First-principles data

Q: What does DFT-PBE give for LaScSi [I4/mmm]?
A: The volume is 25 Å³/atom.

Q: What does DFT (r2SCAN) give for NbW2V3C3 [R3]?
A: The volume is 12 Å³/atom.

Task: estimate the DFT (LDA) result for AlGaS3 [R3c].
Answer: volume 17 Å³/atom

Q: What does PET-OMat-S (machine-learned potential) give for cubic Sr2NiWO6 [Fm-3m]?
A: The volume is 13 Å³/atom.
Experimentally, Sr2NiWO6 (I4/m) has a volume of 12.22 Å³/atom (diffraction).

Task: estimate the DFT-PBE result for Al₃In₃P₅As [P1].
Answer: volume 24 Å³/atom

Q: What does MACE-MPA-0+D3(BJ) (machine-learned potential) give for Ga₄Te₂SeS [Cm]?
A: The volume is 26 Å³/atom.

Task: estimate the DFT (r2SCAN) result for Na₄Br₃F [Pm3̄m].
Answer: volume 24 Å³/atom

Task: estimate the PET-OMAD-S (machine-learned potential) result for ZrTiGe₂Si₂ [C2].
Answer: volume 16 Å³/atom

Task: estimate the MACE-MPA-0 (machine-learned potential) result for LiNbO3-type ZnGeO3 [R3c].
Answer: volume 10 Å³/atom

Q: What does DFT-PBE give for GeScSbSe₂Te₂ [F222]?
A: The volume is 29 Å³/atom.

Q: What does MACE-MPA-0+D3(BJ) (machine-learned potential) give for In₃Sb₃SeTe₂S₆ [Cm]?
A: The volume is 25 Å³/atom.

Q: What does vdW-DF-C09 give for LaLuAl₂O₆ [R3]?
A: The volume is 11 Å³/atom.

Q: What does SevenNet-l3i5 (machine-learned potential) give for monoclinic indium orthotantalate?
A: The volume is 13 Å³/atom.
In experiments on InTaO4 (P2/c), the volume is 11.98 Å³/atom (diffraction).

Task: estimate the MEAM (force field) result for Fe₄Co [C2/m].
Answer: volume 12 Å³/atom

Task: estimate the DFT-PBEsol result for NbW [Cmmm].
Answer: volume 16 Å³/atom

Q: What does PET-MAD-S 1.6 (machine-learned potential) give for NbMo [Cmmm]?
A: The volume is 17 Å³/atom.

Task: estimate the DFT-PBEsol result for face-centered cubic palladium.
Answer: volume 15 Å³/atom
Experiment gives Pd (Fm-3m) a volume of 14.75 Å³/atom (diffraction).

Q: What does PET-OMAD-S (machine-learned potential) give for ordered Sn₀.₂₅Si₀.₂₅Ge₀.₅ [R3m]?
A: The volume is 25 Å³/atom.

Q: What does PET-MAD-S 1.6 (machine-learned potential) give for tricopper silicide (Cu₃Si) [I4/mmm]?
A: The volume is 12 Å³/atom.

Task: estimate the PET-MAD-S 1.6 (machine-learned potential) result for ordered In₀.₈Al₀.₂As [R3m].
Answer: volume 27 Å³/atom

Q: What does DFT-PBEsol give for CrNb2CN2 [Immm]?
A: The volume is 10 Å³/atom.

Q: What does MACE-MPA-0 (machine-learned potential) give for PdCdHgAl [Pm]?
A: The volume is 20 Å³/atom.

Q: What does DFT-PBEsol give for willemite-II trisilicon tetranitride?
A: The volume is 10 Å³/atom.
Measurements on Si3N4 (P63/m) find a volume of 10.39 Å³/atom (200 K, diffraction).

Q: What does DFT-PBEsol give for Ga₅AlP₅N [Cm]?
A: The volume is 18 Å³/atom.